First-principles data

Mg3Fe9O15N [R3m] by HSE06 hybrid DFT => theoretical least direct gap 2.67 eV
bismuth uranate (Bi2UO6) [P2_1/c] by HSE06 hybrid DFT => theoretical least direct gap 3.54 eV
CsFeSe2 [C2/c] by r2SCAN meta-GGA => theoretical least direct gap 1.13 eV
ErYO2(SeO4) [P2_1/c] by r2SCAN+rVV10 (remark: 4f levels left out) => theoretical least direct gap 3.89 eV
NdMnAsO [P4/nmm] by HSE06 hybrid DFT (remark: 4f levels left out) => theoretical least direct gap 1.75 eV
CaY2S4 [P2/m] by HSE06 hybrid DFT => theoretical least direct gap 2.38 eV
MnRu3Si6 [P-4c2] by r2SCAN meta-GGA => theoretical least direct gap 0.15 eV, theoretical band gap with spin-orbit coupling 0.15 eV
Rb7InGe8Te12 [R3] by HSE06 hybrid DFT => theoretical least direct gap 1.92 eV, theoretical band gap with spin-orbit coupling 1.79 eV
Co2B6O9F3(NO3) [P1] by r2SCAN+U+rVV10 => theoretical least direct gap 3.78 eV
BaCuO2 [Cmcm] by HSE06 hybrid DFT => theoretical least direct gap 3.13 eV, density 5.38 g/cm³, energy above competing phases 11 meV/atom
LiPaUO6 [C2/c] by r2SCAN meta-GGA => theoretical least direct gap 2.46 eV
Ba3SiO [Pnma] by HSE06 hybrid DFT => theoretical least direct gap 0.60 eV
Cu6W4O15 [C2/m] by HSE06 hybrid DFT => theoretical least direct gap 1.32 eV, theoretical band gap with spin-orbit coupling 1.17 eV, density 6.68 g/cm³, energy above competing phases 15 meV/atom
SnMo2O8 [C2/m], NSP calculation by r2SCAN+U => theoretical least direct gap 3.84 eV
AlV2O5 [C2/c] by r2SCAN+U => theoretical least direct gap 0.60 eV
Cu2NiO3 [P-1] by r2SCAN+U+rVV10 => theoretical least direct gap 1.55 eV
CaYNiF7 [P2_1] by r2SCAN+U => theoretical least direct gap 4.92 eV
MgBe2H6 [C2/c] by r2SCANh => theoretical least direct gap 6.20 eV, density 0.99 g/cm³, energy above competing phases 11 meV/atom
TlRuO3 [R-3] by HSE06 hybrid DFT => theoretical least direct gap 1.39 eV
CaTiP2O6 [P312] by r2SCAN+U => theoretical least direct gap 2.19 eV
LaCuRe2O6 [R32] by HSE06 hybrid DFT => theoretical least direct gap 2.61 eV, density 9.46 g/cm³, energy above competing phases 192 meV/atom
Sr2LaTaO6 [P2_1/c] by HSE06 hybrid DFT => theoretical least direct gap 5.50 eV, theoretical band gap with spin-orbit coupling 5.30 eV
RhNbO4 [P2_1] by HSE06 hybrid DFT => theoretical least direct gap 2.31 eV, theoretical band gap with spin-orbit coupling 2.15 eV
strontium iodide (SrI2) [Pbca] by HSE06 hybrid DFT => theoretical least direct gap 4.87 eV
NaCl-type cadmium sulfide by HSE06 hybrid DFT => theoretical least direct gap 2.77 eV [expt.: CdS (P63mc): band gap = 2.58 eV (at 1.3 K)]
MnSnO4 [P2/c] by r2SCAN+U+rVV10 => theoretical least direct gap 1.84 eV
pyrochlore Ca2Ru2O7 by HSE06 hybrid DFT => theoretical least direct gap 0.85 eV
La2NbO4 [I4/m] by r2SCAN+rVV10 => theoretical least direct gap 0.70 eV
HfO2 [P42/nmc] by HSE06 hybrid DFT => theoretical least direct gap 6.45 eV, theoretical band gap with spin-orbit coupling 6.37 eV [expt.: HfO2 (phase not stated): smallest direct gap = 5.9 eV, band gap = 5.8 eV (approximate)]
NiTcO3 [R3c] by r2SCAN+U => theoretical least direct gap 1.66 eV
Li5Cd4Al2VS12 [P2] by HSE06 hybrid DFT => theoretical least direct gap 1.91 eV
NaAgF2 [R-3m] by HSE06 hybrid DFT => theoretical least direct gap 3.74 eV, theoretical band gap with spin-orbit coupling 3.30 eV